PBEsol+D3(BJ) run on SrSn2 (space group P6/mmm) finished: formation energy = -0.54 eV/atom
PBE+D3(BJ) run on 3R-InSe, uniaxial strain ε = -3% along [0001] finished: volume = 28.8 Å³/atom
rigid-ion Morse (force field) run on monoclinic MgO4Zn3 (space group Pc, No. 7) finished: energy relative to the I-42m order = 0.323 meV/atom
PBEsol run on orthorhombic Al4GaP5 (space group Imm2, No. 44), P = 0.5 GPa finished: calculated band gap = 1.44 eV
GFN1-xTB (tight binding) run on hexagonal Se6SiW6Zn (space group P-6, No. 174) finished: density of states within about 0.4 eV of the Fermi level = 0.103 states/eV per atom
PBE run on GeSiN2O (space group P21), +1.2% biaxial strain in the (001) plane (remark: doubtful) finished: hole mass (harmonic mean over directions) = 7.479 m_e
PBEsol run on BiS3Sb, nanosheet finished: lattice constant a = 3.824 Å, lattice constant b = 14.10 Å, mean distance to the nearest neighbour = 2.550 Å, height between the outermost atoms = 6.643 Å, shortest distance from S to its first shell of neighbours = 2.476 Å, longest distance from S to its first shell of neighbours = 2.639 Å
PBEsol run on orthorhombic MoTaW (space group Fmm2, No. 42), under biaxial strain of +1.6% in the (001) plane, other dimensions fixed finished: calculated band gap = 0.00 eV
PBE run on orthorhombic AsCaIZn (space group Pmm2, No. 25) finished: calculated smallest direct gap = 1.625 eV
r2SCAN run on trigonal GeO4Sn (space group P312, No. 149) finished: volume = 20.6 Å³/atom
PBE run on monoclinic Ca2Ge3H2Zn (space group Pm, No. 6), +1.6% isotropic strain within the (100) plane finished: lattice constant a = 4.722 Å, lattice constant b = 4.229 Å, lattice constant c = 7.311 Å, density = 4.157 g/cm³, mean distance to the nearest neighbour = 2.088 Å, shortest distance from Zn to its first shell of neighbours = 1.752 Å
vdW-DF run on orthorhombic Br4Ge3P4Zn3 (space group Imm2, No. 44), keeping the Zn3Ge3P4Cl4 lattice finished: calculated band gap = 0.00 eV
r2SCAN run on cubic BaHfO6SrZr (space group F-43m, No. 216) finished: calculated band gap = 3.94 eV
PET-OMAD-S (machine-learned potential) run on tetragonal Br3Cl3Cs2Pb2 (space group P-4m2, No. 115), under biaxial strain of +3% in the (001) plane, other dimensions fixed finished: energy relative to the unstrained cell = 11.17 meV/atom, mean in-plane stress, positive in tension = 1.454 GPa
PBEsol run on monoclinic Al2O8SbTa (space group Cm, No. 8) (remark: doubtful) finished: hole mass (harmonic mean over directions) = 3.275 m_e
GLLB-SC run on orthorhombic AsO4P (space group Pnma, No. 62), -2% isotropic strain within the (100) plane finished: hole mass (harmonic mean over directions) = 2.364 m_e
PBE run on Ba2ZrPbO6 (space group P4/mmm) (remark: doubtful: it includes the strain energy of another functional's geometry) finished: formation energy = -2.47 eV/atom
PET-OMat-S+D3(BJ) (machine-learned potential) run on In4Se3S (space group R3m) finished: formation energy = -0.51 eV/atom
EAM (force field) run on Ni (space group Fm-3m), -0.8% uniaxial strain along [001] finished: energy relative to the unstrained cell = 0.282 meV/atom, uniaxial stress, positive in tension = -1.058 GPa
HSE06@PBE run on orthorhombic Ba2I2O (space group Cmmm, No. 65) finished: calculated band gap = 3.60 eV
PBEsol run on tetragonal HfO8TiZr2 (space group I-42m, No. 121), +0.75% isotropic strain within the (001) plane finished: volume = 11.0 Å³/atom
LDA run on tetragonal O6SnSr2Ti (space group I4/m, No. 87), -0.5% isotropic strain within the (100) plane finished: calculated smallest direct gap = 3.084 eV
PBEsol run on Sc2ZnSi (space group P4/mmm), at 4.5 GPa finished: density of states within about 0.2 eV of the Fermi level = 0.634 states/eV per atom, mean Fermi velocity = 2.944 10⁵ m/s
HSE06@PBE run on PbI2, sheet finished: ionization potential = 6.94 eV
PBEsol run on tetragonal Li2NbO6Ta (space group P4/m, No. 83) finished: formation energy = -2.64 eV/atom
PBEsol run on Ga4Al2PAs5 (space group Cm), +3% biaxial strain in the (100) plane, other dimensions held finished: hole mass (harmonic mean over directions) = 0.104 m_e, energy relative to the unstrained cell = 20.66 meV/atom, mean in-plane stress, positive in tension = 4.720 GPa
PBEsol run on rhombohedral CoFe4 (space group R-3m, No. 166) (remark: doubtful) finished: volume = 9.8 Å³/atom
PBEsol run on Ti2W3CN4 (space group P3m1) finished: volume = 9.9 Å³/atom
PBEsol run on monoclinic GeNi2Pt2Si3 (space group Pm, No. 6) finished: lattice constant a = 5.321 Å, lattice constant b = 3.506 Å, lattice constant c = 5.892 Å, density = 10.04 g/cm³, mean distance to the nearest neighbour = 2.347 Å, β of the conventional cell = 90.26 °
PET-OMAD-S (machine-learned potential) run on monoclinic Bi2I3P3Sb2 (space group Cm, No. 8) finished: volume = 30.4 Å³/atom
RPBE run on t-O2Zr, uniaxial strain ε = -2.4% along [001] finished: volume = 11.7 Å³/atom [expt.: unstrained O2Zr (P42/nmc): volume = 11.13 Å³/atom (diffraction)]
MACE-MPA-0 (machine-learned potential) run on trigonal CMoNNb (space group P3m1, No. 156) finished: bulk modulus = 322 GPa